Simulation summary

indium antimonide-IV (space group Cmcm), +1.6% [001] uniaxial strain by GGA-PBEsol → density of states within about 0.4 eV of the Fermi level 0.379 states/eV per atom, energy relative to the unstrained cell 1.482 meV/atom, uniaxial stress, positive in tension 0.924 GPa
diplatinum silicide (space group P63/mmc) by PET-OMat-S (machine-learned potential) → volume 15 Å³/atom; vs measured: Pt2Si (I4/mmm): volume 15.49 Å³/atom (diffraction)
Si5C3Ge2 (space group P3m1) by GGA-PBEsol → density of states within about 0.2 eV of the Fermi level 0.209 states/eV per atom
CdHgTe2 (space group P-4m2) by GGA-PBEsol → lattice constant a 4.604 Å, lattice constant c 6.496 Å, density 6.853 g/cm³, mean distance to the nearest neighbour 2.815 Å, shortest distance from Hg to its first shell of neighbours 2.821 Å, longest distance from Hg to its first shell of neighbours 2.821 Å
WMoSe2Te2 (space group P-6m2) by PBE+D3(BJ) → volume 22 Å³/atom
Sr2ZrSnO6 (space group Pmm2) by SevenNet-l3i5 (machine-learned potential) → volume 14 Å³/atom
Rb2PdC2 (space group P-3m1) by GGA-PBE → volume 27 Å³/atom; vs measured: volume 26.30 Å³/atom (diffraction)
SbVBr8 (space group P2) by GW (G₀W₀@PBE) (remark: doubtful: the step to a band edge, which was taken from another method's bands, may not hold here) → calculated band gap 1.2 eV
MnFeTi2O6 (space group R3) by vdW-DF2 (remark: not the ground state) → density of states within about 0.2 eV of the Fermi level 0.362 states/eV per atom, spin polarisation near the Fermi level -81.45 %, largest spin moment on one atom 4.278 μB
WMoTe4 (space group P-6m2), under biaxial strain of +1.5% in the (0001) plane by HSE06@PBE → calculated band gap 1.1 eV
MnNbO4 (space group Cmmm) by SCAN (remark: not the ground state; doubtful: it includes the strain energy of another functional's geometry) → energy of formation -2.5 eV/atom
KScO2 (space group R-3m), -1.5% [1-100] uniaxial strain by GGA-PBEsol (remark: without LO-TO splitting) → top optical phonon 526 cm-1